DFT results

Pb3SnS4 (R-3m) | r2SCAN | atomic volume: 26.1 Å3/atom
TiTaCuC (R3m, no. 160) | r2SCAN | atomic volume: 13.4 Å3/atom
Ta$_{2}$CdC (P6$_{3}$/mmc, no. 194) | HSE06 | atomic volume: 15.4 Å3/atom
FePd (Fddd) | BEEF-vdW | atomic volume: 14.2 Å3/atom
BeCd$_{4}$Se$_{5}$ (R3m, no. 160) | PET-MAD-S 1.6 (machine-learned potential) | atomic volume: 26.5 Å3/atom
BaAgGa3 (I4mm) | optB88-vdW | atomic volume: 23.5 Å3/atom
HfNb$_{2}$VC$_{4}$ (P4/mmm, no. 123) | PET-MAD-S 1.6 (machine-learned potential) | atomic volume: 11.0 Å3/atom
InAl3As2Sb2 (R3m) | HSE06 | atomic volume: 27.5 Å3/atom
Sc$_{3}$Ru$_{2}$Cd (P4/mmm, no. 123) | PET-OMAD-S (machine-learned potential) | atomic volume: 17.6 Å3/atom
NiSn$_{4}$ (Fmmm, no. 69) | HSE06 | atomic volume: 23.5 Å3/atom
In$_{5}$GaAs$_{3}$PSb$_{2}$ (P1, no. 1) | LDA | atomic volume: 28.1 Å3/atom
Al$_{4}$LaY (F$\bar{4}$3m, no. 216) | r2SCAN | atomic volume: 21.4 Å3/atom
Al$_{4}$N$_{3}$P (Pm, no. 6), ε$_{biax}$ = +3% in the (001) plane | PET-OMAD-S (machine-learned potential) | atomic volume: 13.0 Å3/atom
SrPtNi (Imma, no. 74) | vdW-DF3-opt1 | atomic volume: 17.9 Å3/atom
PbGe$_{3}$ (P$\bar{4}$m2, no. 115) | PET-OMat-S (machine-learned potential) | atomic volume: 28.5 Å3/atom
InGa$_{2}$B$_{2}$P$_{5}$ (R3m, no. 160), pressure: 1.5 GPa | r2SCAN | atomic volume: 17.5 Å3/atom
ordered LiAl$_{0.5}$In$_{0.5}$Se$_{2}$ (I$\bar{4}$, no. 82) | HSE06 | atomic volume: 24.7 Å3/atom
Fe$_{6}$SnPb$_{5}$ (Imm2, no. 44) | SevenNet-l3i5 (machine-learned potential) | atomic volume: 19.9 Å3/atom
K$_{6}$O$_{2}$S (P$\bar{3}$1m, no. 162) | MACE-MPA-0 (machine-learned potential) | atomic volume: 31.3 Å3/atom
BiGaO$_{3}$ (Cm, no. 8), ε$_{biax}$ = -1% in the (001) plane | PBEsol | atomic volume: 12.7 Å3/atom
PtPdCuSn (I$\bar{4}$m2, no. 119) | PBEsol | atomic volume: 15.2 Å3/atom
1T-manganese diselenide | vdW-DF-cx | atomic volume: 19.8 Å3/atom; vs experiment: MnSe2 (Pa-3): volume 22.02 Å³/atom (diffraction)
Ca2AuN (R3m) | r2SCAN | atomic volume: 20.2 Å3/atom; vs experiment: Ca2AuN (Cmcm): volume 19.89 Å³/atom (diffraction)
Nb5Ru (Cmmm) | PBEsol | atomic volume: 16.7 Å3/atom
Cd$_{4}$Al (Immm, no. 71) | PET-OMAD-S (machine-learned potential) | atomic volume: 20.4 Å3/atom
Ru$_{4}$NiRh$_{3}$P$_{4}$ (P$\bar{4}$3m, no. 215) | r²SCAN+rVV10 | atomic volume: 13.7 Å3/atom
TaIrCoAl (R3m) | PBEsol | atomic volume: 14.1 Å3/atom
β-cadmium diphosphide | HSE12+SOC | atomic volume: 23.3 Å3/atom; vs experiment: volume 23.04 Å³/atom (diffraction)
Sn$_{6}$SiO$_{8}$ (F$\bar{4}$3m, no. 216) | PBEsol | atomic volume: 18.1 Å3/atom; vs experiment: Sn6SiO8 (P63mc): volume 18.77 Å³/atom (diffraction)
SnGe$_{4}$Si (Imm2, no. 44) | rMS-RPBEl | atomic volume: 24.7 Å3/atom
Sc2AlSiGe (Imm2) | PBEsol | atomic volume: 17.6 Å3/atom
lead hafnate (PbHfO$_{3}$) (C2/m, no. 12) | PBEsol | atomic volume: 15.0 Å3/atom; vs experiment: PbHfO3 (Pbam): volume 14.10 Å³/atom (100 K, diffraction)